DFT results

Experimentally, NaBeAs (P63/mmc) has a volume of 18.85 Å³/atom (diffraction). According to PET-MAD-S 1.6 (machine-learned potential), NaBeAs (P-6m2) has a volume of 19 Å³/atom.

According to GGA-PBEsol, trigonal Al3InP3Sb (P3m1, No. 156) (remark: without LO-TO splitting) has a highest zone-center phonon frequency of 441 cm-1.

At the PET-OMat-S (machine-learned potential) level, monoclinic Pt2RbKCs2C4 (Cm, No. 8) (-2% biaxial strain in the (010) plane) (remark: without LO-TO splitting) shows a highest zone-center phonon frequency of 1867 cm-1.

At the GGA-PBEsol level, monoclinic ZnHgMg2TeS3 (Cm, No. 8) shows a volume of 24 Å³/atom.

At the r²SCAN level, HfScAu8Zn2 (P-1) (at 1.5 GPa) shows a lowest optical phonon at the zone centre (negative if imaginary) of 41.06 cm⁻¹.

At the SevenNet-l3i5 (machine-learned potential) level, trigonal HgZnSe2 (P3m1, No. 156) (remark: without LO-TO splitting) shows a highest zone-center phonon frequency of 194 cm-1.

According to PET-OMat-S+D3(BJ) (machine-learned potential), tetragonal Al2CaSe4 (I422, No. 97) has an elastic constant C44 of 26.68 GPa, a Poisson's ratio (Hill average) of 0.249, a longitudinal speed of sound in a polycrystal of 4.118 km/s, a transverse speed of sound in a polycrystal of 2.380 km/s and an elastic Debye temperature of 271.7 K.

At the r²SCAN+D3(BJ) level, Sr2AsBr (C2/m) shows a calculated band gap of 1.8 eV.

According to evGW@r²SCAN, InGaSTe2 (Cc) (-0.5% biaxial strain in the (001) plane) has a calculated band gap of 2.6 eV.

According to HSE, orthorhombic TaHfB4 (Pmmm, No. 47) (on the lattice of HfZrB4) has a density of states within about 0.2 eV of the Fermi level of 0.208 states/eV per atom.

At the MACE-MPA-0 (machine-learned potential) level, rhombohedral In5P2AsBi2 (R3m, No. 160) shows a formation energy of -0.1 eV/atom.

When BaSe2 (ThC2 type, C2/c) is measured, the density is 4.94 g/cm³ (X-ray diffraction). At the HSE level, tetragonal BaSe2 (I4/mcm, No. 140) shows a density of 5.186 g/cm³, a mean distance to the nearest neighbour of 2.718 Å, a lattice constant a of 6.652 Å, a lattice constant c of 8.549 Å and a mean distance from the Ba site to its 8 nearest neighbours of 3.382 Å.

According to MACE-MPA-0+D3(BJ) (machine-learned potential), triclinic Al2SeSH2 (P1, No. 1) has a volume of 20 Å³/atom.

According to WC, cubic SrBaCs2F6 (Fm-3m, No. 225) (remark: doubtful) has a hole mass (harmonic mean over directions) of 1.433 m_e.

According to r²SCAN, tetragonal Na2KBP2 (I4/mmm, No. 139) (remark: doubtful) has a mean electron effective mass of 0.51 m_e.

According to r²SCAN, tetragonal AuNi (P4/nmm, No. 129) (remark: doubtful: two programs disagree under PBEsol) has a lattice constant c of 7.021 Å and a longest distance from Ni to its first shell of neighbours of 3.067 Å.

In the lab, Nb3As (Ti3P type, P42/n) shows a band gap of 0 eV (a metal, no gap). According to r²SCAN, cubic Nb3As (Pm-3n, No. 223) has a calculated band gap of 0.0 eV.

According to PET-MAD-S 1.6 (machine-learned potential), orthorhombic Nb8TiHf (Cmmm, No. 65) (+1.5% biaxial strain in the (010) plane) (remark: without LO-TO splitting) has a highest zone-center phonon frequency of 210 cm-1.

According to GGA-PBEsol, monoclinic HgPb5Se6 (C2/m, No. 12) has a lowest optical phonon at the zone centre (negative if imaginary) of 24.69 cm⁻¹.

According to SevenNet-l3i5 (machine-learned potential), TaCuGeSi (P4/nmm) has a lowest optical phonon at the zone centre (negative if imaginary) of 86.91 cm⁻¹.

At the PBEsol0 level, Ga5P4Sb (I-4) (on the lattice of In5P4Sb) shows a calculated band gap of 0.8 eV.

According to optB88-vdW, tetragonal AlGaInBAs4 (I-4, No. 82) (remark: doubtful: it includes the strain energy of another functional's geometry) has a formation energy of -0.2 eV/atom.

According to SCAN, monoclinic GaInBr6 (C2, No. 5) (remark: doubtful) has a mean electron effective mass of 1.11 m_e.

At the GGA-PBEsol level, monoclinic TiHgCu2SSe3 (Cm, No. 8) shows a bulk modulus of 72 GPa.